Simulation summary

1. Ga2SbAs [R3m], m/n superlattice, m = 2, n = 2: r2SCAN average κ_L at room temperature 20.32 W/(m K), basal-plane (⊥ c) lattice thermal conductivity at room temperature 22.11 W/(m K), lattice thermal conductivity parallel to c (300 K) 16.75 W/(m K), lattice thermal conductivity (κ_xx + κ_yy + κ_zz)/3 at room temperature with one isotope per element 20.77 W/(m K)
2. ZnHg2Mg2S5 [R3m]: r2SCAN (remark: doubtful) average κ_L at room temperature 2.385 W/(m K), basal-plane (⊥ c) lattice thermal conductivity at room temperature 3.174 W/(m K), lattice thermal conductivity parallel to c (300 K) 0.808 W/(m K), lattice thermal conductivity (κ_xx + κ_yy + κ_zz)/3 at room temperature with one isotope per element 2.436 W/(m K)
3. Mg2SeS [P-4m2], m/n superlattice, m = 2, n = 2: r2SCAN average κ_L at room temperature 15.89 W/(m K), basal-plane (⊥ c) lattice thermal conductivity at room temperature 18.21 W/(m K), lattice thermal conductivity parallel to c (300 K) 11.24 W/(m K), lattice thermal conductivity (κ_xx + κ_yy + κ_zz)/3 at room temperature with one isotope per element 16.86 W/(m K)
4. hexagonal lanthanum sesquioxide [P-3m1]: PET-MAD-S 1.6 (machine-learned potential) average κ_L at room temperature 3.343 W/(m K), basal-plane (⊥ c) lattice thermal conductivity at room temperature 3.469 W/(m K), lattice thermal conductivity parallel to c (300 K) 3.092 W/(m K), lattice thermal conductivity (κ_xx + κ_yy + κ_zz)/3 at room temperature with one isotope per element 3.344 W/(m K)
5. wurtzite magnesium selenide [P63mc], biaxially strained by +1.2% in the (10-10) plane: PET-MAD-S 1.6 (machine-learned potential) average κ_L at room temperature 23.12 W/(m K), basal-plane (⊥ c) lattice thermal conductivity at room temperature 22.13 W/(m K), lattice thermal conductivity parallel to c (300 K) 25.12 W/(m K), lattice thermal conductivity (κ_xx + κ_yy + κ_zz)/3 at room temperature with one isotope per element 25.59 W/(m K)
6. BaY2O4 [Fd-3m], +0.75% biaxial strain in the (110) plane: PET-OMAD-S (machine-learned potential) average κ_L at room temperature 6.052 W/(m K), lattice thermal conductivity (κ_xx + κ_yy + κ_zz)/3 at room temperature with one isotope per element 6.063 W/(m K); vs measured: unstrained BaY2O4 (Pnma): thermal conductivity 3.9 W/(m K) (polycrystal, 88% dense, 298 K, laser flash with Neumann-Kopp heat capacity)
7. AlGaP2 [P-4m2], +1.5% strain applied along the [100] axis: PET-OMat-S (machine-learned potential) average κ_L at room temperature 44.01 W/(m K), basal-plane (⊥ c) lattice thermal conductivity at room temperature 48.83 W/(m K), lattice thermal conductivity parallel to c (300 K) 34.36 W/(m K), lattice thermal conductivity (κ_xx + κ_yy + κ_zz)/3 at room temperature with one isotope per element 45.19 W/(m K)
8. Ga2Cu3ScO6 [P-3m1]: PBEsol (remark: doubtful) average κ_L at room temperature 13.49 W/(m K), basal-plane (⊥ c) lattice thermal conductivity at room temperature 11.12 W/(m K), lattice thermal conductivity (κ_xx + κ_yy + κ_zz)/3 at room temperature with one isotope per element 13.68 W/(m K)
9. FeVSb [F-43m]: PET-OMat-S (machine-learned potential) average κ_L at room temperature 19.18 W/(m K), lattice thermal conductivity (κ_xx + κ_yy + κ_zz)/3 at room temperature with one isotope per element 19.32 W/(m K); vs measured: thermal conductivity 13 W/(m K) (300 K)
10. cubic indium monophosphide [F-43m]: PBEsol average κ_L at room temperature 65.37 W/(m K), lattice thermal conductivity (κ_xx + κ_yy + κ_zz)/3 at room temperature with one isotope per element 66.08 W/(m K); vs measured: thermal conductivity 70 W/(m K) (zincblende, 300 K)
11. zinc-blende GaN [F-43m]: PET-OMat-S (machine-learned potential) average κ_L at room temperature 185.9 W/(m K), lattice thermal conductivity (κ_xx + κ_yy + κ_zz)/3 at room temperature with one isotope per element 265.3 W/(m K); vs measured: GaN (phase not stated): thermal conductivity 2.3 W/(cm K), or 230 W/(m K) (single crystal, freestanding bulk, low dislocation density)
12. zinc-blende beryllium monosulfide [F-43m]: PBEsol average κ_L at room temperature 185.2 W/(m K), lattice thermal conductivity (κ_xx + κ_yy + κ_zz)/3 at room temperature with one isotope per element 205.3 W/(m K)